First-principles data

According to a learned potential, harmonic, on a structure that the potential relaxed and DFT didn't, L21 GaPd₂Sc has a lowest optical phonon at Γ (negative if imaginary) by a learned potential of 99 cm⁻¹, a highest phonon at Γ without the LO shift by a learned potential of 246 cm⁻¹, a lowest phonon among the waves that double the cell (negative if imaginary) by a learned potential of 37 cm⁻¹, a most imaginary phonon (negative, or 0 if there is none) by a learned potential of -10 cm⁻¹ and a top of the phonon spectrum by a learned potential of 262 cm⁻¹.
At the the Bethe-Salpeter equation (on r2SCAN's bands) level, W₂Na₂O₇ (space group P1̄, no. 2) (gap: G0W0) shows a binding energy of the lowest singlet exciton by the Bethe-Salpeter equation of 1.678 eV, a height of the first bright exciton above the lowest singlet of 211 meV, a separation of the lowest singlet from the first that isn't dark of 0.000 meV, a total oscillator strength of the first bright exciton of 0.31 per nm³, a best-polarised oscillator strength of the first bright exciton of 0.9 per nm³ and a height of the lowest singlet exciton above the lowest triplet of 512.6 meV.
According to a calculation of the electrons' pair interaction (RPA screening on LDA's bands), Ni₂BaP₂ (space group I4/mmm, no. 139) has a screened Coulomb repulsion μ of 0.34.
According to r2SCAN+rVV10, BeTiB (space group P6̄m2, no. 187) has an energy of formation of -0.6 eV per atom.
In the lab, GaTlSe2 (I4/mcm) shows a density of 6.72 g/cm³ (TlSe type, high-pressure form II, directly measured density). According to r2SCAN+rVV10, GaTlSe₂ (space group I4/mcm, no. 140) has a density of 6.94 g/cm³, an energy above competing phases of -81 meV/atom and a cohesive energy of 3.37 eV/atom.
At the r2SCAN level, ZnAu₂Ti (space group Fm3̄m, no. 225) shows a density of 12.99 g/cm³, an energy above competing phases of 15 meV/atom, a cohesive energy of 3.63 eV/atom and a states at Fermi level of 0.51 per eV per atom.
According to r2SCAN, 1T-VS₂ has a transmittance of daylight through a film 200 nm thick of 0.0 %.
According to PBEsol, harmonic, NiPa (space group Cmcm, no. 63) has a lowest optical phonon at Γ (negative if imaginary) by PBEsol of 80 cm⁻¹, a highest phonon at Γ without the LO shift by PBEsol of 237 cm⁻¹, a lowest phonon among the waves that double the cell (negative if imaginary) by PBEsol of 29 cm⁻¹, a most imaginary phonon (negative, or 0 if there is none) by PBEsol of 0 cm⁻¹, a top of the phonon spectrum by PBEsol of 246 cm⁻¹ and a mean phonon frequency by PBEsol of 125 cm⁻¹.
When CrSbS3 (Pnma) is measured, the band gap is 0.9 eV (resistivity against temperature). According to HSE06, CrSbS₃ (space group Pnma, no. 62) has a calculated band gap of 1.7 eV.
At the PBEsol level, AlNb₁₂SiSb₂ (space group Fm3̄, no. 202) shows a bulk modulus of 183 GPa.
At the r2SCAN level, orthorhombic PdTi martensite (remark: the magnetic order is undecided) shows a net moment of 0.0 μB per atom.
At the r2SCAN level, BeHgF₄ (space group I4₁/a, no. 88) shows an energy of formation of -2.5 eV per atom.
According to PBEsol, ReTi₂B₂ (space group P4/mbm, no. 127) has a phonon-limited resistivity at 300 K along the best direction of 5.43 μΩ cm, a ratio of the highest to the lowest resistivity by direction of 3.11, a phonon-limited resistivity at 77 K by Ziman's formula of 0.50 μΩ cm, a rise of the phonon-limited resistivity with temperature at 300 K of 0.468 % per K, a Drude lifetime of the electrons at 300 K of 31.0 fs and a plasma energy in PBEsol of 3.99 eV.
At the r2SCAN level, Rb2PbF6 (space group P-3m1) shows a net moment of 0.0 μB per atom.
At the r2SCAN+rVV10 level, ordered Sn₀.₅Ge₀.₅F₂ (space group C222₁, no. 20) shows a net moment of 0.0 μB per atom.
According to r2SCAN, SnBaGe₃O₉ (space group P6̄c2, no. 188) has a largest coupling of a longitudinal thickness vibration of 0.0 %, a largest longitudinal piezoelectric strain coefficient of 0.6 pC/N, a largest longitudinal piezoelectric stress coefficient of 0.05 C/m², a largest transverse coefficient e31,f of a clamped film of 0.07 C/m², a largest longitudinal piezoelectric voltage coefficient of 7.8 mV m/N and a largest harvesting figure e31,f²/ε of 0.1 GPa.